vdW-DF2 run on ZrTiN2 in P4/mmm, +2.25% biaxial strain in the (100) plane finished: density of states within about 0.2 eV of the Fermi level = 0.453 states/eV per atom, mean Fermi velocity = 6.668 10⁵ m/s
DFT-LDA run on KGe3P3 in Pmc21, -1.2% biaxial strain in the (001) plane finished: longest distance from Ge to its first shell of neighbours = 2.502 Å, strain normal to the (001) plane = 0.721 %
r²SCAN run on CoRuTa₄ in P4/mmm finished: density of states at the Fermi level = 0.627 states/eV per atom, spin polarisation near the Fermi level = 47.32 %, largest spin moment on one atom = 1.081 μB
rVV10 run on B2 MgAg in Pm3̄m (remark: without LO-TO splitting) finished: top optical phonon = 196 cm⁻¹
GGA-PBEsol run on Fe6MnPt in P4/mmm finished: net moment = 2.0 μB per atom
WC run on InAl₂P₃ in P3m1, -3.6% (0001) biaxial strain finished: mean electron mass = 0.32 electron masses
r²SCAN run on Ti₂PtS₃Se₃, two-dimensional crystal finished: electron affinity = 5.3 eV
GGA-PBE run on Ga₂AlN₃ in P3̄m1, at 3 GPa finished: theoretical band gap = 1.5 eV [measured: Ga2AlN3 (alloy, P63mc): band gap 4.09 eV (film, photoluminescence peak)]
SevenNet-l3i5 (machine-learned potential) run on Sc₂InGaSe₆ in P3̄m1 finished: volume = 27 Å³ per atom
r²SCAN run on Zr2GeSiO8 in Imm2 finished: mean electron mass = 0.55 electron masses
GGA-PBE run on ordered Mg₀.₅Hg₀.₅Se in R3m, -0.8% (0001) biaxial strain finished: lattice constant a = 4.317 Å, lattice constant c = 21.20 Å, density = 5.573 g/cm³, mean distance to the nearest neighbour = 2.626 Å, shortest distance from Se to its first shell of neighbours = 2.606 Å, longest distance from Se to its first shell of neighbours = 2.702 Å
PET-MAD-S 1.6+D3(BJ) (machine-learned potential) run on ordered In₀.₂₅Ga₀.₇₅Te in P3m1 (remark: without LO-TO splitting) finished: top optical phonon = 290 cm⁻¹